PBE gives Na₂NiO₂ [Immm] a lowest Γ-point phonon frequency excluding acoustic modes (imaginary reported as negative) of 129.4 cm-1.
PET-OMat-S (machine-learned potential) gives In2BAlN4 [Pm] a lowest Γ-point phonon frequency excluding acoustic modes (imaginary reported as negative) of -407.6 cm-1.
MACE-MPA-0 (machine-learned potential) gives ordered Ge₀.₅Sn₂.₅N₄ [Pm] a lowest Γ-point phonon frequency excluding acoustic modes (imaginary reported as negative) of -49.72 cm-1.
GFN1-xTB (tight binding) gives InGaAl₂P₄ [R3m] (-2% equibiaxial strain in (0001)) a lowest Γ-point phonon frequency excluding acoustic modes (imaginary reported as negative) of 40.76 cm-1.
PBE predicts that defect chalcopyrite zinc gallium selenide has a lowest Γ-point phonon frequency excluding acoustic modes (imaginary reported as negative) of 77.02 cm-1, a one-third of the trace of the high-frequency dielectric tensor of 7.704 and a polarization-averaged long-wavelength refractive index of 2.776.
rev-vdW-DF2 predicts that MoSTe [R3m] (-1.6% equibiaxial strain in (0001)) has a lowest Γ-point phonon frequency excluding acoustic modes (imaginary reported as negative) of 159.4 cm-1.
PET-OMat-S (machine-learned potential) gives Mn₅Co₄Pd [P4/mmm] a lowest Γ-point phonon frequency excluding acoustic modes (imaginary reported as negative) of 76.29 cm-1.
SevenNet-l3i5+D3(BJ) (machine-learned potential) predicts that LaYO3 [P3m1] (-1% biaxial strain in the (10-10) plane) has a lowest Γ-point phonon frequency excluding acoustic modes (imaginary reported as negative) of 114.0 cm-1.
MACE-MPA-0 (machine-learned potential) predicts that Sc₃YAl₂N₆ [C2/m] has a lowest Γ-point phonon frequency excluding acoustic modes (imaginary reported as negative) of -223.9 cm-1.
SevenNet-0 (machine-learned potential) predicts that LaNbInC [P63mc] has a lowest Γ-point phonon frequency excluding acoustic modes (imaginary reported as negative) of 38.06 cm-1.
PET-OMAD-S (machine-learned potential) predicts that YPS₄ (yttrium thiophosphate) [I4̄] has a lowest Γ-point phonon frequency excluding acoustic modes (imaginary reported as negative) of 83.01 cm-1.
LDA gives cubic cesium calcium chloride (+1.5% equibiaxial strain in (110)) a lowest Γ-point phonon frequency excluding acoustic modes (imaginary reported as negative) of 43.08 cm-1.
PET-MAD-S 1.6 (machine-learned potential) gives AuScZn₂ [Fm3̄m] (with the lattice vectors of AuAgZn₂) a lowest Γ-point phonon frequency excluding acoustic modes (imaginary reported as negative) of 126.6 cm-1.
r2SCAN gives SnPbSi₆ [R3m] a lowest Γ-point phonon frequency excluding acoustic modes (imaginary reported as negative) of 63.33 cm-1.
rVV10 predicts that ordered In₀.₅Ga₀.₅Se [P6₃mc] has a lowest Γ-point phonon frequency excluding acoustic modes (imaginary reported as negative) of 17.11 cm-1.
PBEsol gives Sn₂GeSiO₈ [Cmmm] (ε_[001] = -2.4%, uniaxial) a lowest Γ-point phonon frequency excluding acoustic modes (imaginary reported as negative) of 118.6 cm-1, a one-third of the trace of the high-frequency dielectric tensor of 4.269 and a polarization-averaged long-wavelength refractive index of 2.066.
MEAM (force field) predicts that omega-titanium (+2% equibiaxial strain in (101̄0)) has a lowest Γ-point phonon frequency excluding acoustic modes (imaginary reported as negative) of 90.67 cm-1.
SevenNet-0 (machine-learned potential) predicts that ScZrC₂ [R3̄m] has a lowest Γ-point phonon frequency excluding acoustic modes (imaginary reported as negative) of 191.0 cm-1.
PBE gives GaAlAsSb [P3m1] a lowest Γ-point phonon frequency excluding acoustic modes (imaginary reported as negative) of 50.99 cm-1.
PET-OMat-S (machine-learned potential) predicts that rutile hafnium oxide (+3% equibiaxial strain in (001)) has a lowest Γ-point phonon frequency excluding acoustic modes (imaginary reported as negative) of 97.53 cm-1.
LDA gives zinc-blende gallium arsenide (shear strain of +3% between the [110] and [001] directions) a lowest Γ-point phonon frequency excluding acoustic modes (imaginary reported as negative) of 269.0 cm-1.
SevenNet-l3i5+D3(BJ) (machine-learned potential) predicts that CeCuSnH [P3̄m1] has a lowest Γ-point phonon frequency excluding acoustic modes (imaginary reported as negative) of 78.64 cm-1.
MACE-MPA-0 (machine-learned potential) gives Y₄Pd₄AlBi [P4/m] a lowest Γ-point phonon frequency excluding acoustic modes (imaginary reported as negative) of 56.00 cm-1.
Experiment gives SiC (R3m) an electronic permittivity of 6.52 (15R, in the basal plane, 300 K) and a refractive index of 2.69 (15R, at 589.5 nm, along c, 300 K). Experiment gives SiC (15-layer polytype, R3m) a size of the birefringence of 0.0474 (doped, at 584 nm, interference fringes in a prism). PBEsol gives 15R-silicon carbide a lowest Γ-point phonon frequency excluding acoustic modes (imaginary reported as negative) of 161.4 cm-1, a one-third of the trace of the high-frequency dielectric tensor of 7.199, a polarization-averaged long-wavelength refractive index of 2.683 and a n_e − n_o of 0.051.